Computed values

r2SCAN meta-GGA gives Ag₅InMg₂ (Pbam, orthorhombic) an average volume per atom of 18.2 A^3/atom.
r2SCAN meta-GGA gives 2H AlCu₃ martensite a theoretical density of 7.48 g/cm^3, an energy above the lowest-energy combination of other phases of -2 meV atom⁻¹ and a D(E_F) of 0.32 per eV per atom.
HSE06 hybrid DFT gives MnO₉Sr₃Ti₂ (P3̄m1, trigonal) a theoretical E_gap of 3.38 eV.
r2SCAN+D4 predicts that the (0001) surface plane of Bi₂S₃Sb₂ (R3̄m, rhombohedral) has a vacuum work function of 5.04 eV.
r2SCAN meta-GGA predicts that AlCa₄Cu₃ (Pmm2, orthorhombic) has an average energy of a set of vacancies of 0.71 eV.
derived from the study of a defect (r2SCAN, against HSE06's band edges), and from the study of self-trapping (r2SCAN, with the carrier's self-interaction removed) predicts that an interstitial H atom (Hᵢ) in scheelite-type DyNbO₄ has an energy to replace an electron hole with H⁺ of -1.41 eV.
r2SCAN+rVV10 predicts that Bi₄Pt₃Se₂ (P31m, trigonal) has a B_0 of 58 GPa.
r2SCAN+rVV10 gives Ir₂RbSb₂ (I4/mmm, tetragonal) a ΔH_f of -0.33 eV atom⁻¹.
r2SCAN+U predicts that CdMg₂₄Ni₃O₃₂Zn₄ (I4/mmm, tetragonal) has a theoretical E_gap of 2.88 eV.
r2SCAN+rVV10 predicts that Sm2O3 (Immm) has a ΔH_f of -3.66 eV atom⁻¹. In experiments on Sm2O3 (phase not stated), the formation enthalpy is -1823 kJ/mol, or -3.7788 eV/atom (298 K).
r2SCAN+U gives Cr2UO6 (P-31m) an average volume per atom of 11.1 A^3/atom. In the lab, Cr2UO6 (P-31m) shows a volume of 11.07 Å³/atom (diffraction).
r2SCAN meta-GGA predicts that N₈Sc₃Zr₄ (C2/m, monoclinic) has a net spin moment of 0.00 μB per atom.